DFT results

## FeCo9Pt2 (P3m1)
MACE-MPA-0 (machine-learned potential) results
mean atomic volume: 12.1 Å3/atom

## Al4BAs5 (I-4m2, tetragonal)
HSE06 results
mean atomic volume: 20.9 Å3/atom

## Sr2BO3Br (P321, trigonal)
LAK results
mean atomic volume: 22.6 Å3/atom

## ZrTiSe4 (P2/m), -2% biaxial strain in the (001) plane
LDA results
mean atomic volume: 21.2 Å3/atom
observed: unstrained ZrTiSe4 (P2/m): volume = 23.13 Å³/atom (diffraction)